Simulation summary

1. monoclinic In4Se3S in Pm, No. 6: HSE06+D3 volume 29 Å^3/atom
2. hexagonal Ca9Te2SeC9 in P-62m, No. 189: DFT-PBEsol volume 19 Å^3/atom
3. monoclinic TaNbO5 in Cm, No. 8: PET-OMAD-S (machine-learned potential) volume 18 Å^3/atom
4. cubic Be3HgSe4 in P-43m, No. 215: DFT-PBEsol volume 20 Å^3/atom
5. NbMo5 in C2/m: DFT-HSE06 volume 16 Å^3/atom
6. orthorhombic Ta6RhPt5 in Immm, No. 71: DFT-r2SCAN volume 16 Å^3/atom
7. monoclinic Mg2Hg2Zn3CdS8 in Pm, No. 6: DFT-PBEsol (remark: doubtful: it relaxed to a cell whose proportions differ from the given one's by over 8%) volume 22 Å^3/atom
8. tetragonal CaMgF4 in P4/mmm, No. 123: PET-OMAD-S (machine-learned potential) volume 12 Å^3/atom
9. hexagonal LaInO3 in P6_3/mmc, No. 194: DFT-HSE06 volume 16 Å^3/atom [measured: LaInO3 (Pnma): volume 13.97 Å³/atom (295 K, diffraction)]
10. tetragonal RhNi4 in I4/m, No. 87: DFT-r2SCAN volume 11 Å^3/atom
11. tetragonal FePt2Au in P4/mmm, No. 123: DFT-PBEsol volume 15 Å^3/atom
12. tetragonal SrPtAs in I4_1md, No. 109: DFT-r2SCAN volume 23 Å^3/atom
13. IrCo4Al5 in Cmmm: DFT-PBEsol volume 12 Å^3/atom
14. orthorhombic Y4BiS3 in Cmmm, No. 65: SevenNet-0 (machine-learned potential) volume 24 Å^3/atom
15. monoclinic NaLiPb2S3 in Cm, No. 8: DFT-HSE06 volume 26 Å^3/atom
16. cubic Ba6MgPbO2 in Fm-3m, No. 225: DFT-PBEsol volume 32 Å^3/atom